First-principles data

TlSe-type In₀.₅Ga₀.₅Te, uniaxial strain ∥ [100]: +3%
functional: r2SCAN meta-GGA
lattice constant c: 6.759 Å
density: 5.819 g/cm³
mean distance to the nearest neighbour: 2.835 Å
shortest distance from Te to its first shell of neighbours: 2.654 Å
longest distance from Te to its first shell of neighbours: 2.654 Å
mean transverse strain: -0.715 %

Pd₆NiBi (space group P4/mmm, no. 123)
functional: PET-OMat-S (machine-learned potential)
remark: without LO-TO splitting
top optical phonon: 200 cm⁻¹

NaYCo₄O₈ (space group F4̄3m, no. 216)
functional: LDA+U
calculated smallest direct gap: 2.305 eV

TiIr (space group P4/mmm), +1.6% uniaxial strain along [110]
functional: r2SCAN meta-GGA
volume: 15 Å³ per atom
lab value: unstrained TiIr (P4/mmm): volume = 15.21 Å³/atom (diffraction)

Cs₂InCl₅ (space group P4/mmm, no. 123)
functional: HSE06 hybrid DFT
calculated smallest direct gap: 4.405 eV

CoNiAgCu (space group Pmm2, no. 25), uniaxial strain ∥ [001]: -0.5%
functional: HSE06 hybrid DFT
calculated band gap: 0.0 eV

XeF₄ (space group I4/m, no. 87), pressurized to 4 GPa
functional: rVV10
hole mass (harmonic mean over directions): 2.134 m_e
shear modulus (Hill average): 19.71 GPa
Young's modulus (Hill average): 51.73 GPa
elastic constant C11: 90.11 GPa
elastic constant C12: 40.17 GPa

ordered Ga₀.₂Al₀.₈As (space group I4̄m2, no. 119)
functional: SCAN
volume: 23 Å³ per atom

Zr₃O (space group P3̄1c, no. 163), constrained to the Ti₃O lattice
functional: DFT (PBEsol)
density of states within about 0.4 eV of the Fermi level: 0.505 states/eV per atom

NbCu3Al (space group Cmcm), +0.75% uniaxial strain along [001]
functional: HSE06 hybrid DFT
density of states within about 0.2 eV of the Fermi level: 0.341 states/eV per atom

C₈H₆Se₂ (space group P2₁/c, no. 14), constrained to the C₈H₆S₂ lattice
functional: PBEsol+D3(BJ)
calculated band gap: 2.4 eV

hexagonal close-packed V
functional: SCAN
density of states within about 0.2 eV of the Fermi level: 1.733 states/eV per atom
mean Fermi velocity: 3.070 10⁵ m/s

CuAgAl₂S₂Te₂ (space group C2, no. 5), P1 chemical order, 50% hetero-pairs
functional: AM05
remark: doubtful: it includes the strain energy of another functional's geometry
energy of formation: -0.4 eV per atom

TaW2 (space group P63/mmc)
functional: vdW-DF3-opt1
volume: 17 Å³ per atom

Sn4SiCGe4 (space group P1), -1% biaxial strain in the (001) plane
functional: HSE06 hybrid DFT
calculated smallest direct gap: 0.548 eV

MgHgPb2As4 (space group I-4)
functional: MACE-MPA-0 (machine-learned potential)
bulk modulus: 44 GPa